Calculated properties

When the Si0.53125Ge0.34375Sn0.125–Ge heterointerface on a (001) Ge substrate is calculated with HSE06 + spin-orbit coupling, the conduction band step from Si0.53125Ge0.34375Sn0.125 to Ge is 0.125 eV and the calculated E_g(Si0.53125Ge0.34375Sn0.125) is 0.850 eV.
When cubic V3Al [Pm-3n, No. 223] is calculated with r2SCAN + spin-orbit coupling, the magnetocrystalline anisotropy constant is -0.10 MJ/m³ and the magnetocrystalline anisotropy (MCA) is -0.012 meV per magnetic atom.
We ran r2SCAN+rVV10 on cubic antiperovskite Sr3BiN(100) grown on tetragonal AgTcO4(001) and found that its interface dipole is -3.30 eV.
Measurements on CeO2 (Fm-3m) find a smallest direct gap of 3.27 eV (cubic fluorite, powder, UV-vis absorption). When cubic CeO2 (r²SCAN-relaxed geometry) is calculated with G0W0 from HSE06, the calculated minimum direct energy gap is 3.91 eV.
We ran r2SCAN+rVV10 on monoclinic RbHgInBr4 [C2/m, No. 12] and found that its magnitude of the Hg quadrupole coupling constant is 42.0 MHz and its maximum mercury nuclear quadrupole resonance (NQR) frequency is 21.4 MHz.
When a native O interstitial (O(i)) in rhombohedral Y3InO6 [R-3, No. 148] (in the growth limit that most favours this defect) is calculated with r2SCAN with HSE06 band edges, the formation energy at the VBM for charge state +2 is 1.05 eV.
When a Cl-on-O substitution (ClO) in alpha-PbO2-type TiO2 (in the growth limit that most favours this defect) is calculated with r2SCAN with HSE06 band edges (remark: further charges may be stable), the defect formation energy at mid-gap is 0.54 eV.
When a Cl-on-O substitution (ClO) in cubic Ba4O3 [P-43m, No. 215] (in the growth limit that most favours this defect) is calculated with r2SCAN+rVV10 with HSE06 band edges, the formation energy at the VBM for charge state +1 is 0.54 eV, the formation energy at the VBM for charge state 0 is 0.44 eV, the formation energy at the VBM for charge state -1 is 0.74 eV and the formation energy at the VBM for charge state -2 is 1.35 eV.
We ran r2SCAN + spin-orbit coupling on tetragonal CuFeSe2 [P-42m, No. 111] and found that its orbital contribution to the Fe magnetic moment with spins oriented along the c axis is 0.069 μ_B and its orbital moment of Fe for a-axis magnetisation is 0.070 μ_B.
When hexagonal YZr3 [P-6m2, No. 187] is calculated with r2SCAN meta-GGA, the mean atomic volume is 25.4 Å3/atom.
We ran r2SCAN meta-GGA on cubic Ni2CuSb [Fm-3m, No. 225] and found that its lowest volume plasmon energy E_p is 19.39 eV.
When tetragonal BiOF(001) covered by orthorhombic Gd3GaO6(110) is calculated with r2SCAN+rVV10 with HSE06 band edges (remark: 4f levels left out; this method missed its lab check), the conduction band step from BiOF to Gd3GaO6 is 1.97 eV.
When the 197Au Mössbauer spectrum of triclinic Ag3AuTe2 [P-1, No. 2] is calculated with r2SCAN+rVV10, the QS(Au) is -2.78 mm/s, the Au-site V_zz is -25.1 ×10²¹ V/m² and the quadrupole asymmetry parameter for gold is 0.51.
We ran r2SCAN with HSE06 band edges on a native Hf interstitial (Hf(i)) in monoclinic HfO2 (in the growth limit that most favours this defect) (remark: further charges may be stable) and found that its defect formation energy at mid-gap is 1.24 eV.
When orthorhombic GeS(001) grown on normal spinel MgIn2S4(100) is calculated with r2SCAN+rVV10, the ideal work of separation is 0.35 J m-2 and the interface dipole is -0.46 eV.
When Nb(110)/LaGaO3(010) is calculated with r2SCAN+rVV10 (remark: the interface didn't stay intact; this method failed its lab check), the ideal work of separation is 2.74 J m-2, the interfacial work of adhesion (bounded above by 2γ of the metal) is 2.74 J m-2 and the equilibrium contact angle is 84 degrees.
We ran r2SCAN+rVV10 on triclinic TcSCl3 [P-1, No. 2] and found that its mean atomic volume is 24.9 Å3/atom.
When monoclinic RbCl2F8 [C2/m, No. 12] is calculated with r2SCAN meta-GGA, the calculated minimum direct energy gap is 0.37 eV.
We ran r2SCAN + spin-orbit coupling on Co4Pt [Imma] and found that its magnetocrystalline anisotropy constant is 1.02 MJ/m³, its magnetocrystalline anisotropy (MCA) is 0.095 meV per magnetic atom, its magnetic anisotropy field H_K is 1.6 T, its magnetic hardness parameter κ is 0.72 and its BH_max limit is 494 kJ/m³.
When triclinic MgAl2Te2Se2 [P1, No. 1] is calculated with r2SCAN+rVV10 and r2SCAN, the polaron mass for electrons is 0.49 mₑ.
When Hg2Ru2O7 pyrochlore is calculated with r2SCAN + spin-orbit coupling, the magnetocrystalline anisotropy constant is -0.13 MJ/m³ and the magnetocrystalline anisotropy (MCA) is -0.053 meV per magnetic atom.
We ran r2SCAN meta-GGA on tetragonal Y2Cu2Au [P4/mbm, No. 127] and found that its Au-site V_zz is 24.5 ×10²¹ V/m², its quadrupole asymmetry parameter for gold is 0.00, its magnitude of the Au quadrupole coupling constant is 324 MHz and its maximum gold nuclear quadrupole resonance (NQR) frequency is 162 MHz.
When tetragonal Ag2BeGeSe4 [I-4, No. 82] is calculated with r2SCAN meta-GGA, the rms vibrational amplitude of silver in the c direction at 298 K is 0.177 Å, the rms thermal displacement of Ag atoms normal to the c axis at 298 K is 0.168 Å, the rms vibrational amplitude of beryllium in the c direction at 298 K is 0.117 Å, the rms thermal displacement of Be atoms normal to the c axis at 298 K is 0.118 Å, the rms vibrational amplitude of germanium in the c direction at 298 K is 0.099 Å and the rms thermal displacement of Ge atoms normal to the c axis at 298 K is 0.100 Å.
When holes in alpha-quartz-type GaAsO4 [P3_121, No. 152] is calculated with HSE06 + spin-orbit coupling (remark: The holes are so heavy that they may hop rather than move in bands, which the calculation assumes), the max. power factor/τ (T = 900 K) is 12 ×10¹⁰ W/(m K² s).